Computed values

orthorhombic SnY2Ge (space group Amm2), (3,3) superlattice by HSE -> volume per atom 25.0 A^3/atom
tetragonal RhCrNb2 (space group P4/mmm) by MACE-MPA-0 (machine-learned potential) -> volume per atom 15.5 A^3/atom
monoclinic RuFeTa6 (space group C2/m), (2,2) superlattice by r²SCAN -> volume per atom 16.4 A^3/atom
hexagonal GaAlPt2Mg2 (space group P-6m2), (1,1) superlattice by GGA-PBEsol -> volume per atom 15.9 A^3/atom
trigonal ZnHg3S2Te2 (space group P3m1) by MACE-MPA-0+D3(BJ) (machine-learned potential) -> volume per atom 28.9 A^3/atom
tetragonal RhIrFe2Ti4 (space group P4/mmm), (1,1) superlattice by WC -> volume per atom 13.7 A^3/atom
rhombohedral CoFeLa4Ba2 (space group R3m), (1,1) superlattice by GGA-PBEsol -> volume per atom 34.0 A^3/atom
tetragonal FeCoYSiGe (space group P-4m2), (1,1) superlattice by LAK -> volume per atom 15.5 A^3/atom
trigonal BiK2RbCs3As (space group P3m1), (2,2) superlattice by PET-OMAD-S (machine-learned potential) -> volume per atom 45.9 A^3/atom
tetragonal Al2CoIr2FeMn2 (space group P-4m2) by r²SCAN -> volume per atom 13.2 A^3/atom
wurtzite MgO (space group P63mc) by DFT-LDA -> volume per atom 11.7 A^3/atom; vs measured: MgO (Fm-3m): volume = 9.35 Å³/atom (300 K, diffraction)
In2BrCl (space group Pmmn), 4 + 4 superlattice by PET-OMat-S (machine-learned potential) -> volume per atom 35.7 A^3/atom